{"compound": "ordered Mg0.5Zn0.5Te", "space_group": "R3m, rhombohedral", "system": "at 1.5 GPa", "method": "PBEsol", "lattice constant a [angstrom]": 4.351, "lattice parameter c [angstrom]": 21.59, "ρ [g/cm^3]": 4.853, "⟨dNN⟩ [angstrom]": 2.642, "distance from magnesium to the closest atom in its first coordination shell [angstrom]": 2.712, "longest center-to-vertex distance in the Mg coordination polyhedron [angstrom]": 2.753}
{"compound": "CaSnNP", "space_group": "R3m, rhombohedral", "method": "PBE", "average DOS within approximately ±0.2 eV of the Fermi level [states/eV per atom]": 0.101}
{"compound": "TiSi4C5", "space_group": "R3m, rhombohedral", "method": "SevenNet-l3i5 (machine-learned potential)", "lowest optical phonon frequency at Γ (imaginary shown as negative) [cm^-1]": 72.32}
{"compound": "Zn6SSe5", "space_group": "Cm, monoclinic", "method": "PBE", "me* [m0]": 0.11}
{"compound": "HfTiVN3", "space_group": "P-3m1, trigonal", "system": "P-3m1 order with 33% unlike pairs", "method": "SevenNet-l3i5 (machine-learned potential)", "formation enthalpy [eV/atom]": -1.5}
{"compound": "rutile FeF2", "space_group": "P42/mnm", "method": "r2SCAN", "average volume per atom [A^3/atom]": 12, "lab value": "volume 12.17 Å³/atom (diffraction)"}
{"compound": "Si2GeO6", "space_group": "C222, orthorhombic", "system": "+1.5% biaxial strain in the (100) plane", "method": "PBE0@PBE", "calculated energy gap [eV]": 7.0}
{"compound": "Sn2NS", "space_group": "P4/mmm, tetragonal", "method": "PBE", "average DOS within approximately ±0.2 eV of the Fermi level [states/eV per atom]": 0.627}
{"compound": "FeCo3", "space_group": "P-6m2, hexagonal", "method": "WC", "average DOS within approximately ±0.2 eV of the Fermi level [states/eV per atom]": 0.976, "average electron speed at the Fermi level [10⁵ m/s]": 2.721, "electron spin polarization in an energy window around EF [%]": -65.75, "max. atomic spin moment ms [μB]": 2.562}
{"compound": "Sr2PbRuO6", "space_group": "P4/mmm, tetragonal", "method": "r2SCAN", "average DOS within approximately ±0.2 eV of the Fermi level [states/eV per atom]": 0.254, "electron spin polarization in an energy window around EF [%]": -74.61, "max. atomic spin moment ms [μB]": 1.396}
{"compound": "Li2CeYSe4", "space_group": "C2/m", "method": "PBEsol", "formation enthalpy [eV/atom]": -1.6}
{"compound": "AlBNP", "space_group": "P3m1, trigonal", "system": "at 5 GPa", "method": "PBE", "modulus of rigidity (Hill average) [GPa]": 118.4, "E_VRH [GPa]": 292.6, "elastic modulus C11 [GPa]": 387.8, "elastic modulus C12 [GPa]": 95.76, "elastic modulus C13 [GPa]": 69.25}
{"compound": "CrAlHfN3", "space_group": "I4mm, tetragonal", "method": "MACE-MPA-0 (machine-learned potential)", "modulus of rigidity (Hill average) [GPa]": 112.7, "E_VRH [GPa]": 291.8, "elastic modulus C11 [GPa]": 387.1, "elastic modulus C12 [GPa]": 130.7, "elastic modulus C13 [GPa]": 166.7, "elastic modulus C33 [GPa]": 440.6}
{"compound": "CuZn3O4", "space_group": "C2/m, monoclinic", "system": "-1.5% biaxial strain in the (001) plane, other dimensions held", "method": "LDA", "⟨dNN⟩ [angstrom]": 1.999, "distance from copper to the closest atom in its first coordination shell [angstrom]": 1.965, "longest center-to-vertex distance in the Cu coordination polyhedron [angstrom]": 1.965}
{"compound": "ordered Sn0.75Si0.25O2", "space_group": "C2/m, monoclinic", "system": "-1% biaxial strain in the (001) plane", "method": "PBEsol", "mh* (harmonic average over directions) [m0]": 1.567, "E_strain [meV/atom]": 2.194, "average in-plane normal stress (+ tensile, − compressive) [GPa]": -3.064}
{"compound": "FeCo2Ni", "space_group": "P4/mmm, tetragonal", "method": "PBE", "ρ [g/cm^3]": 8.712, "⟨dNN⟩ [angstrom]": 2.493, "lattice constant a [angstrom]": 3.525, "lattice parameter c [angstrom]": 3.564, "average Co-site bond length (12 nearest neighbors) [angstrom]": 2.502}
{"compound": "Mo6PtAl", "space_group": "Pm-3, cubic", "system": "+2.25% uniaxial strain along [111], other dimensions held", "method": "EAM (force field)", "E_strain [meV/atom]": 8.818, "uniaxial stress (+ tensile, − compressive) [GPa]": 7.688}
{"compound": "M'-LuTaO4", "space_group": "P2/c", "method": "PBEsol", "ρ [g/cm^3]": 9.851, "⟨dNN⟩ [angstrom]": 1.971, "lattice constant a [angstrom]": 5.057, "length of lattice vector b [angstrom]": 5.386, "lattice parameter c [angstrom]": 5.230, "conventional unit cell angle β [°]": 96.40, "lab value": "a = 5.237, b = 5.424, c = 5.058 Å (M'-type fergusonite, P2/a, ceramic, P2/a setting, powder XRD, on the paper's own axes); LuTaO4 (phase not stated): density 9.75 g/cm³"}
{"compound": "Hf3S5Se", "system": "2D sheet, +1.5% biaxial strain in its plane", "method": "r2SCAN", "mh* (harmonic average over directions) [m0]": 0.272, "E_strain [meV/atom]": 4.388, "mean normal membrane stress (tension positive) [N/m]": 1.444}
{"compound": "zinc-blende BeSe", "system": "-2.4% uniaxial strain along [111]", "method": "PBE+SOC", "calculated energy gap [eV]": 2.3, "lab value": "unstrained BeSe (adamantine, F-43m): band gap 4.3 eV (300 K)"}
{"compound": "RuSi", "space_group": "Fm-3m, cubic", "method": "PET-OMAD-S (machine-learned potential)", "average volume per atom [A^3/atom]": 14}
{"compound": "WMoO6", "space_group": "P4/mmm", "system": "P4/mmm order with 33% unlike pairs", "method": "PBE", "average volume per atom [A^3/atom]": 14}
{"compound": "HfO2", "space_group": "P4_2/nmc, tetragonal", "method": "LDA", "average volume per atom [A^3/atom]": 11, "lab value": "HfO2 (P21/c): volume 11.53 Å³/atom (diffraction)"}
{"compound": "InGaAlP3", "space_group": "Imm2, orthorhombic", "system": "-1.5% biaxial strain in the (001) plane", "method": "PBE", "average volume per atom [A^3/atom]": 22}